Computed values

compound	symmetry	system	experimental value	functional	magnetic moment [Bohr magnetons per atom]
Cr$_4$Ge$_2$CN	P$\bar{3}$m1, No. 164	spins ferromagnetic	-	v2-sregTM	0.9
Mn2Ir5Rh5	Pmmm	-	-	LDA	0.3
cubic Laves phase HfFe$_2$	-	-	saturation moment per atom = 1.12 μB (4.2 K, saturation magnetization)	PBEsol	1.0
TaCr$_2$MnO$_8$	Cm, No. 8	-	-	PBEsol	0.7
Ni3Co4	I4/mmm	-	-	MVS	1.4
BaMnCO$_3$F$_2$	P6$_3$/m, No. 176	spins ferromagnetic	-	PBE0-1/3	0.6
CrAs$_2$Se$_6$	R3, No. 146	-	-	HSE06	0.3
Au6 Ce1 Si2	P4/mmm	-	-	PBEsol+SOC	0.1
Mo$_5$CoPd$_3$Pt	Pmm2, No. 25	on the lattice of Cu5CoPd3Pt	-	HSE06	0.2
CrCu2ZnN	P4/mmm	-3% biaxial strain in the (001) plane	-	PBEsol	0.2
Mo2Ru7Co	P3m1	-	-	r2SCAN	0.1
MnAu$_6$Ag$_2$	C2/m, No. 12	+2.4% biaxial strain in the (100) plane	-	r2SCAN+rVV10	0.5
MnHg$_3$Se$_4$	P$\bar{4}$3m, No. 215	spins alternating (110) planes	-	PBEsol+SOC	0.0
MoCoPt$_2$	P4/mmm, No. 123	-	-	AM05+SOC	0.3
TiAu$_3$	Pm$\bar{3}$m, No. 221	-	-	r2SCAN+rVV10	0.5
Hf$_2$VS$_6$	R$\bar{3}$, No. 148	-	-	r2SCAN+rVV10	0.1